Simulation summary

compound & symmetry & case & lab value & method & remark & result \\
\hline
AgMnZnAsTe4 & I-4 & - & - & r2SCAN & - & hole mass (harmonic mean over directions) 0.629 m_e; largest spin moment on one atom 4.336 μB \\
CsUTiTe5 & Pmma & +2.4% biaxial strain in the (001) plane & - & r2SCAN & - & density of states within about 0.4 eV of the Fermi level 0.523 states/eV per atom; spin polarisation near the Fermi level 45.39 %; largest spin moment on one atom 2.270 μB; mean in-plane stress, positive in tension 1.070 GPa \\
Hf2ZrSiSe8 & P-42m & - & - & GAM & - & mean electron effective mass 0.21 m_e \\
Ru2NiPtSi2 & P4/mmm & - & - & SevenNet-l3i5 (machine-learned potential) & - & volume 13 Å³/atom \\
Lu2SSe2 & Immm & +2% uniaxial strain along [001], other dimensions held & - & AM05 & - & calculated band gap 0.8 eV \\
NiSeTe & P213 & - & NiSeTe (kitkaite, P-3m1): density 7.19 g/cm³ (calculated from cell) & r2SCAN & - & lattice constant a 6.165 Å; density 7.521 g/cm³ \\
Ga2Al3BAs6 & Cm & - & - & PET-OMAD-S (machine-learned potential) & - & elastic Debye temperature 362.2 K \\
C5FeO5 & C2/c & at 8 GPa & - & mTASK & - & calculated band gap 4.4 eV \\
RuCu3Al6 & P3m1 & - & - & PBEsol & - & volume 15 Å³/atom \\
ordered Mo0.5W0.5N2 & P-6m2 & - & - & r2SCAN & - & hole mass (harmonic mean over directions) 0.427 m_e \\
PdNi5B2 & Immm & - & - & MACE-MPA-0 (machine-learned potential) & - & bulk modulus 175 GPa \\
CrFeRhGe & F-43m & - & - & MACE-MPA-0 (machine-learned potential) & - & lowest optical phonon at the zone centre (negative if imaginary) 162.3 cm⁻¹ \\
SrPtSbAs & P-1 & - & - & PBEsol & - & density 8.297 g/cm³; mean distance to the nearest neighbour 2.735 Å; lattice constant a 6.623 Å; lattice constant b 6.685 Å; lattice constant c 8.970 Å \\
digallium pentatelluride (Ga2Te5) & Cmc21 & - & Ga2Te5 (I4/m): smallest direct gap 1.36 eV (film, optical absorption corrected for scattering) & r²SCAN+rVV10 & - & calculated smallest direct gap 0.992 eV \\
CuSbN2 & I-42d & - & - & PBEsol+D3 & - & formation energy 0.4 eV/atom \\
RbNbS3 & Amm2 & - & - & TASK & - & mean electron effective mass 0.37 m_e \\
UNI & - & sheet & - & PBEsol+SOC & - & largest spin moment on one atom 1.558 μB; largest orbital moment on one atom, in size 1.587 μB \\
MgHf2B6 & P6/mmm & on the lattice of MgNb2B6 & - & TPSS & - & density of states within about 0.2 eV of the Fermi level 0.149 states/eV per atom \\
V2MoGe6 & C222 & - & - & PBEsol & - & density of states within about 0.2 eV of the Fermi level 0.529 states/eV per atom; shear modulus (Hill average) 117.5 GPa; Young's modulus (Hill average) 283.1 GPa; Poisson's ratio (Hill average) 0.205; longitudinal speed of sound in a polycrystal 6.254 km/s; transverse speed of sound in a polycrystal 3.810 km/s \\
K3BiAs6Se12 & P-3 & - & - & r2SCAN & doubtful & hole mass (harmonic mean over directions) 1.349 m_e \\
Ba4AgAu2Bi & R3m & R3m order with 25% unlike pairs & - & r2SCAN & - & density of states within about 0.4 eV of the Fermi level 0.571 states/eV per atom; energy relative to the R-3m order 0.831 meV/atom \\
36H-silicon carbide & P3m1 & -0.5% biaxial strain in the (0001) plane & unstrained SiC (phase not stated): band gap 3.26 eV & GFN1-xTB (tight binding) & - & calculated band gap 2.2 eV \\
Pt3AuCd4 & P4/mmm & - & - & PET-OMAD-S (machine-learned potential) & - & formation energy -0.3 eV/atom \\
decane (C10H22) & P-1 & at 1.5 GPa & - & CAM-B3LYP & - & calculated band gap 11.4 eV \\